r²SCAN+rVV10 run on Ga2GeSe4 (P2_1, No. 4) finished: mean atomic volume = 25.9 Å³/atom
DFT-r2SCAN run on As2CsRu2 (I4/mmm, No. 139) finished: mean atomic volume = 24.4 Å³/atom
DFT-r2SCAN run on O6Ti3V (Cc, No. 9) finished: mean atomic volume = 10.5 Å³/atom
DFT-r2SCAN run on Al2GeNi2 (P3m1, No. 156) finished: mean atomic volume = 13.4 Å³/atom
r²SCAN+rVV10 run on CuS4Sn2 (P4_332, No. 212) finished: mean atomic volume = 21.1 Å³/atom
DFT-r2SCAN run on Ge7La14Na2Te8 (R-3m, No. 166) finished: mean atomic volume = 32.9 Å³/atom
DFT-r2SCAN run on O7V2Yb2 (Fd-3m, No. 227) finished: mean atomic volume = 11.2 Å³/atom
r²SCAN+rVV10 run on In4MgN4O (Pmc2_1, No. 26) finished: mean atomic volume = 14.8 Å³/atom
DFT-r2SCAN run on Cu2GaHg (P4/nmm, No. 129) finished: mean atomic volume = 15.0 Å³/atom
DFT-r2SCAN run on AgCo2O4 (P2/m) finished: mean atomic volume = 11.9 Å³/atom
DFT-r2SCAN run on C6Hf7O2 (P-3m1, No. 164) finished: mean atomic volume = 12.9 Å³/atom
DFT-HSE06 run on Ba2CuGaS4 (I-4, No. 82) finished: mean atomic volume = 24.6 Å³/atom
r²SCAN+rVV10 run on MgHgGeSiAsP3 (P1) finished: mean atomic volume = 22.0 Å³/atom
DFT-r2SCAN run on RbSc22C17 (P-1) finished: mean atomic volume = 15.6 Å³/atom
DFT-r2SCAN run on Al2Si3Tb2 (R-3m, No. 166) finished: mean atomic volume = 21.5 Å³/atom
r²SCAN+U+rVV10 run on O11Ti5Tl2 (C2/m, No. 12) finished: mean atomic volume = 12.7 Å³/atom
DFT (LDA) run on Au2Ir2PaRh (C2/m, No. 12) finished: mean atomic volume = 16.3 Å³/atom
DFT-HSE06 run on tetragonal thulium pyrogermanate finished: mean atomic volume = 12.6 Å³/atom; vs measured: volume 12.78 Å³/atom (diffraction)
DFT-r2SCAN run on CdScO2 (R-3m) finished: mean atomic volume = 14.5 Å³/atom
r²SCAN+U run on Ac3Al2FeO9 (C2/m, No. 12) finished: mean atomic volume = 11.9 Å³/atom
r²SCAN+rVV10 run on FeLa2NaO6 (P2_1/c, No. 14) finished: mean atomic volume = 12.2 Å³/atom
DFT-PBEsol run on Ba4IrPb12 (Im-3m) finished: mean atomic volume = 30.6 Å³/atom
DFT-r2SCAN run on Mg3ScHf8Ti4N16 (I4/mmm) finished: mean atomic volume = 10.9 Å³/atom
DFT-r2SCAN run on InAl3N4 (Pmn21) finished: mean atomic volume = 11.5 Å³/atom
DFT-HSE06 run on Mn2O5Ti (Cmcm, No. 63) finished: mean atomic volume = 11.5 Å³/atom
HSEsol run on Mg3Hg4Cd8SnS16 (P-4m2) finished: mean atomic volume = 24.7 Å³/atom
DFT-r2SCAN run on CoGaMnNi (I-4m2, No. 119) finished: mean atomic volume = 12.1 Å³/atom
r²SCAN+rVV10 run on P3N3F6 (Pnma) finished: mean atomic volume = 13.8 Å³/atom; vs measured: volume 15.15 Å³/atom (193 K, diffraction)
r²SCAN+rVV10 run on EuPd15Se32 (P1) finished: mean atomic volume = 22.3 Å³/atom
DFT-HSE06 run on LaB5C3NH3 (Cm) finished: mean atomic volume = 9.2 Å³/atom
DFT-r2SCAN run on titanium monocarbide (P6_3/mmc, No. 194) finished: mean atomic volume = 10.3 Å³/atom; vs measured: TiC (Fm-3m): volume 10.13 Å³/atom (diffraction)
r²SCAN+rVV10 run on KF (P63/mmc) finished: mean atomic volume = 18.4 Å³/atom; vs measured: KF (Fm-3m): volume 19.11 Å³/atom (diffraction)